Within SevenNet-0 (machine-learned potential), Cd2SbBr (P3m1) is found to have a polycrystalline shear modulus in the Voigt-Reuss-Hill approximation of 5.98 GPa, a Hill-averaged Young's modulus of 16.79 GPa, a c11 of 44.05 GPa, a c12 of 34.73 GPa, a c13 of 18.65 GPa and a c33 of 37.81 GPa. cadmium zinc oxide (CdZnO2) (P3m1) was studied in BLYP (remark: without LO-TO splitting), where its highest-frequency Γ mode without LO–TO splitting equals 521 1/cm. the Mn-Fe-Co compound Mn2FeCo (Immm) (+2.4% biaxial strain in the (001) plane) was studied in MEAM (force field), where its strain energy equals 11.94 meV/atom and its average in-plane normal stress (+ tensile, − compressive) equals 6.413 GPa. As measured, CrB2 (P6/mmm) at ambient pressure has a band gap of 0 eV (a metal, no gap). Within DFT (PBEsol), chromium diboride (P63/mmc) (at 8 GPa) is found to have a calculated E_gap of 0.0 eV. Within rev-vdW-DF2, arsenic pentafluoride (I4/m) (+0.5% biaxial strain in the (001) plane) (remark: doubtful) is found to have a lattice constant a of 6.476 angstrom, an average nearest-neighbor distance of 1.775 angstrom and a smallest first-neighbour distance of fluorine of 1.743 angstrom. Within DFT (PBE), hexagonal iron germanide (no spin) is found to have an energy difference E − E(FM start) of 235.1 meV per Fe atom. As measured, WSe2 (P63/mmc) at ambient pressure has a highest zone-centre phonon of 310 cm⁻¹ (resonant Raman scattering). Within rev-vdW-DF2, 2H-tungsten diselenide (at 2 GPa) (remark: without LO-TO splitting) is found to have a highest-frequency Γ mode without LO–TO splitting of 305 1/cm. When BaZrO3 (Pm-3m) is measured, the band gap is 5.3 eV (cubic perovskite). Within GW (G0W0@PBEsol), cubic BaZrO3 (Pm-3m) is found to have a calculated E_gap of 4.7 eV. Within r2SCAN meta-GGA, strontium lithium iron oxide (SrLiFeO3) (P2/m) is found to have a net spin moment of 0.5 μ_B/atom. Within r2SCAN meta-GGA, Li7NbO6 (R3) (-2% biaxial strain in the (0001) plane) is found to have an average electron effective mass of 2.64 m_e. Within DFT (PBEsol), In4Ga2NSb5 (P3m1) is found to have a ΔE_f of 0.1 eV/atom. Within rev-vdW-DF2, Cu3Au-type Cu3Pt (remark: doubtful) is found to have an average Fermi velocity of 5.412 10⁵ m/s.